First-principles data

Q: What does DFT-HSE06 give for rhombohedral K4BePAs(11-20) (R3m) (slab thickness = 11.3 Å)?
A: The electron affinity is 1.86 eV.

Q: What does DFT-PBEsol give for a sheet of Hf3Se5Te?
A: The electron affinity is 4.94 eV.

Q: What does rev-vdW-DF2 give for a sheet of 2H-WTe2 (P63/mmc) (1 layer)?
A: The electron affinity is 3.79 eV.

Task: estimate the LDA+U result for 2H-CuInO2(11-20) (P63/mmc) (slab thickness = 5.0 Å).
Answer: electron affinity 4.78 eV

Task: estimate the DFT-PBE result for the (11-20) surface of Ga2PAs (R3m) (9.7 Å film).
Answer: electron affinity 4.13 eV

Task: estimate the DFT-PBEsol result for trigonal SrCa2F6(10-10) (P-3m1) (slab thickness = 10.2 Å).
Answer: electron affinity 1.34 eV

Q: What does DFT-r2SCAN give for phenacite-type Ge3N4(0001) (slab thickness = 7.7 Å)?
A: The electron affinity is 5.11 eV.

Task: estimate the DFT-r2SCAN result for the (100) surface of Rb2CdCl4 (I4/mmm) (7.8 Å film).
Answer: electron affinity 2.49 eV

Q: What does PBE+D3(BJ) give for a two-dimensional crystal of monoclinic In6Se5S (Cm) (thickness 1 layer) (remark: doubtful)?
A: The electron affinity is 4.32 eV.

Q: What does HSE03 give for a two-dimensional crystal of orthorhombic Sb2Se3 (Pnma) (thickness 1 layer)?
A: The electron affinity is 4.28 eV.
In the lab, Sb2Se3 (Pnma) shows an electron affinity of 4.15 eV.

Task: estimate the DFT-PBE result for cubic Cu2O(111) (Pn-3m) (slab thickness = 9.9 Å).
Answer: electron affinity 4.36 eV
Experimentally, Cu2O (cuprite, Pn-3m) has an electron affinity of 3.3 eV (approximate).

Q: What does HSE06@PBE give for a two-dimensional crystal of alpha-GeS (3-layer slab)?
A: The electron affinity is 3.31 eV.
In the lab, GeS (Pnma) shows an electron affinity of 4.11 eV (photoemission ionisation energy minus band gap).